Computed values

trieuropium tetrasulfide (Eu3S4) (I-43d, no. 220) | revPBE+D3 | length of lattice vector a 8.420 angstrom; vs measured: a = 8.537 Å (Th3P4 type)
europous oxide (EuO) (Fm-3m, no. 225) | HSE06+D3 | length of lattice vector a 5.050 angstrom; vs measured: a = 5.141 Å
zinc telluride (ZnTe) | revPBE | length of lattice vector a 6.242 angstrom; vs measured: a = 6.101 Å
eta′-Cu6Sn5 | r²SCAN+D3 | length of lattice vector a 10.907 angstrom | b 7.223 angstrom | lattice parameter c 9.759 angstrom | beta 98.59 deg; vs measured: a = 11.022, b = 7.282, c = 9.827 Å (on the paper's own axes)
silver indium ditelluride (AgInTe2) (I-42d, no. 122) | DFT-LDA | length of lattice vector a 6.354 angstrom | lattice parameter c 12.631 angstrom; vs measured: a = 6.42, c = 12.59 Å (chalcopyrite, 298 K)
Rh2VSn (I4/mmm, no. 139) | DFT (PBE) | length of lattice vector a 4.082 angstrom | lattice parameter c 7.394 angstrom; vs measured: a = 4.062, c = 7.291 Å (diffraction)
Zn3P2S8 (P-4n2) | DFT (PBE) | length of lattice vector a 7.908 angstrom | lattice parameter c 9.201 angstrom; vs measured: a = 7.823, c = 9.053 Å (diffraction)
γ'-MoC (P63/mmc) | OFR2 | length of lattice vector a 3.008 angstrom | lattice parameter c 10.632 angstrom; vs measured: a = 2.932, c = 10.97 Å (γ′, hexagonal, x-ray diffraction)
ytterbium hexaboride (YbB6) (Pm-3m, no. 221) | BLYP | length of lattice vector a 4.150 angstrom; vs measured: a = 4.144 Å (CaB6 type)
chalcopyrite copper thiogallate | HSE06 hybrid DFT | length of lattice vector a 5.362 angstrom | lattice parameter c 10.540 angstrom; vs measured: a = 5.35 Å (chalcopyrite, 300 K)
LiSrBO3 (P21/c, no. 14) | MS2 | length of lattice vector a 6.502 angstrom | b 6.675 angstrom | lattice parameter c 7.708 angstrom | beta 122.97 deg; vs measured: a = 6.476, b = 6.684 Å (diffraction, on the paper's own axes)
K3Nb2AsSe11 (Cc, no. 9) | r²SCAN+D4 | length of lattice vector a 14.986 angstrom | b 12.967 angstrom | lattice parameter c 9.982 angstrom | beta 100.55 deg
ruthenium oxide (RuO2) (P42/mnm, no. 136) | DFT-LDA | length of lattice vector a 4.425 angstrom | lattice parameter c 3.075 angstrom; vs measured: a = 4.51, c = 3.11 Å (tetragonal)
EuIrGe3 (I4mm, no. 107) | rVV10 | length of lattice vector a 4.510 angstrom | lattice parameter c 10.201 angstrom; vs measured: a = 4.43, c = 10.041 Å (tetragonal BaNiSn3-type, powder XRD)
Heusler Co2MnGe | RPBE | length of lattice vector a 5.780 angstrom; vs measured: a = 5.75 Å (L2_1)
C14 Laves phase NbFe2 (P63/mmc, no. 194) | r2SCAN meta-GGA | length of lattice vector a 4.884 angstrom | lattice parameter c 7.947 angstrom; vs measured: a = 4.834 Å (MgZn2 type)